Calculated properties

DFT (r2SCAN) run on CsCl-type ZrOs, (110) face, film 7.0 angstroms in thickness finished: D(E) averaged from about 0.2 eV below to about 0.2 eV above E_F = 0.865 states/eV per atom
DFT (PBE) run on Ge1 Si3 Ta1 Ti1 (space group C2), (100) face, film 4.3 angstroms in thickness finished: D(E) averaged from about 0.2 eV below to about 0.2 eV above E_F = 0.495 states/eV per atom
DFT (PBE) run on gadolinium nitride (GdN) (space group Fm-3m) finished: D(E) averaged from about 0.2 eV below to about 0.2 eV above E_F = 0.053 states/eV per atom, DOS spin polarization near E_F = 81.92 %, max. atomic spin moment m_s = 6.940 μ_B [lab value: GdN (Fm-3m): ordered moment = 7 μB (film, 79.4 nm, for Gd, SQUID saturation magnetisation)]
RPBE run on Ni3Si (space group Pm-3m) (remark: doubtful) finished: D(E) averaged from about 0.2 eV below to about 0.2 eV above E_F = 0.464 states/eV per atom
DFT-LDA run on Hf1 Se2 Te2 Zr1 (space group Pm), 2D sheet, 2-layer finished: D(E) averaged from about 0.2 eV below to about 0.2 eV above E_F = 0.217 states/eV per atom
DFT-LDA run on C54 TiGe2 (space group Fddd) finished: D(E) averaged from about 0.2 eV below to about 0.2 eV above E_F = 0.373 states/eV per atom
DFT (PBE) run on As4 Co1 Cu1 (space group P-1) finished: D(E) averaged from about 0.2 eV below to about 0.2 eV above E_F = 0.274 states/eV per atom
r2SCAN+rVV10 run on titanium disulfide (TiS2) (space group P-3m1), 2D sheet, 2-layer (remark: doubtful) finished: D(E) averaged from about 0.2 eV below to about 0.2 eV above E_F = 0.080 states/eV per atom
rev-vdW-DF2 run on NbW2S4Se2 (space group Cm), sheet, 2 layers finished: D(E) averaged from about 0.2 eV below to about 0.2 eV above E_F = 0.400 states/eV per atom
RPBE run on Ge2 Si4 W3 (space group C2/m), (100) face, film 17.9 angstroms in thickness finished: D(E) averaged from about 0.2 eV below to about 0.2 eV above E_F = 0.271 states/eV per atom
DFT (PBE) run on CoCuSi2 (space group Pmn21), (010) surface, 10.4 Å film finished: D(E) averaged from about 0.2 eV below to about 0.2 eV above E_F = 0.417 states/eV per atom
r2SCAN+rVV10 run on C1 N1 V1 W1 (space group R3m), (11-20) face, film 9.0 angstroms in thickness finished: D(E) averaged from about 0.2 eV below to about 0.2 eV above E_F = 0.530 states/eV per atom